Computed values

When InAl3As2Sb2 (space group R3m) (at 6 GPa) is calculated with DD-PBE0, the computed E_gap is 1.29 eV. We ran AM05 on Zn₃AuSc₄ (space group P4/mmm, #123) and found that its computed E_gap is 0.00 eV. When ZnNiBaCl₆ (space group P312, #149) is calculated with PBEsol+DMFT, the computed E_gap is 5.12 eV. When Sn₅GeSiC₃ (space group Cm, #8) is calculated with r2SCAN meta-GGA, the computed E_gap is 0.00 eV. When TiCl4 (space group I-42m) is calculated with vdW-DF-cx, the computed E_gap is 3.16 eV. We ran HSE12 on TiS₂ (space group P6₃mc, #186) (+0.8% biaxial strain parallel to (0001)) and found that its computed E_gap is 1.08 eV. Experiment gives unstrained TiS2 (C6, P-3m1) an optical gap of 0.7 eV (298 K, Ti1+xS2, x near 0). We ran r2SCAN meta-GGA on MgPd₃ (space group I4/mmm, #139) and found that its computed E_gap is 0.00 eV. We ran DD-r2SCANH+SOC on InGaZnO4 (space group R3m) (-1.5% uniaxial strain along [1-100]) and found that its computed E_gap is 4.00 eV. Experimentally, unstrained InGaZnO4 (R-3m) has a band gap of 3.27 eV (powder, optical gap). We ran r2SCAN meta-GGA on Ti3Ag (space group P4/mmm) and found that its computed E_gap is 0.00 eV. We ran rev-vdW-DF2 on HgSiAsH (space group P3m1, #156) and found that its computed E_gap is 1.70 eV. When half-Heusler PdScSb is calculated with GGA-PBEsol, the computed E_gap is 0.29 eV. In experiments on it, the band gap is 0.23 eV. We ran DSH on La₃Sr₃P₃TeSe₂ (space group Cm, #8) and found that its computed E_gap is 1.78 eV. When Ba2CaSeO6 (space group Fm-3m) (on the lattice of Ba2SrSeO6) is calculated with r2SCAN+D4, the computed E_gap is 2.65 eV. We ran r2SCAN+SOC on Mo₃Nb₂Hf (space group Amm2, #38) (with the lattice vectors of TiNb₂Mo₃) and found that its computed E_gap is 0.00 eV. When GaMnInF₆ (space group P312, #149) (-1.5% biaxial strain parallel to (0001)) is calculated with HSE06 hybrid DFT (remark: doubtful: two programs disagree under PBEsol), the computed E_gap is 4.53 eV. We ran SCAN on GaYCu₂S₄ (space group I4̄, #82) and found that its computed E_gap is 1.67 eV. When cuprite Cu₂O is calculated with rev-vdW-DF2, the computed E_gap is 0.61 eV. Experimentally, it has a band gap of 2.2 eV (cuprite). When ordered Mg₀.₅Cd₀.₅S (space group I4̄2d, #122) is calculated with HSE06 hybrid DFT, the computed E_gap is 3.25 eV. We ran DFT-LDA on GeSi₅ (space group Imm2, #44) (-1.5% strain applied along the [010] axis) and found that its computed E_gap is 0.31 eV. We ran DD-RSH-CAM+SOC on Pd₄Y₃LaO₁₀ (space group Pm, #6) and found that its computed E_gap is 3.92 eV. When Ca4N2ClI (space group P-6m2) (-3% uniaxial strain along [11-20]) is calculated with r2SCAN0, the computed E_gap is 4.25 eV. We ran r2SCAN meta-GGA on Al₃BAs₂P₂ (space group Fmm2, #42) and found that its computed E_gap is 1.28 eV. We ran GGA-PBEsol on Hf3ZrTi2Au3Cu3 (space group Cmm2) (+1.2% uniaxial strain along [001]) and found that its computed E_gap is 0.00 eV. We ran HSE06 hybrid DFT on PbSi₅C₄Ge₂ (space group P3m1, #156) and found that its computed E_gap is 0.00 eV. We ran r2SCAN meta-GGA on IrMo (space group P6̄m2, #187) and found that its computed E_gap is 0.00 eV. Experiment gives IrMo (Pmma) a band gap of 0 eV (a metal, no gap). When ZrBa₂Li₂Se₄S (space group Cm, #8) is calculated with HSE06 hybrid DFT, the computed E_gap is 1.54 eV. When LaSr₂AgSe₄ (space group P2/m, #10) (with the lattice vectors of NaSr₂LaSe₄) is calculated with HSE06 hybrid DFT, the computed E_gap is 1.93 eV. We ran HSEsol on Pd₃Sr₂Ge (space group R3̄m, #166) and found that its computed E_gap is 0.00 eV. We ran HSE06 hybrid DFT on ordered Sr₀.₂₅Ba₀.₇₅S (space group P4/mmm, #123) and found that its computed E_gap is 3.16 eV. When Mg4ZnSe2Te3 (space group R3m) is calculated with r2SCAN meta-GGA, the computed E_gap is 1.51 eV. We ran TASK on Al₃AsSb₂ (space group I4̄m2, #119) (-1.5% strain applied along the [001] axis) and found that its computed E_gap is 2.00 eV. When TlMgO₆Cl (space group P312, #149) is calculated with r2SCAN meta-GGA, the computed E_gap is 0.00 eV.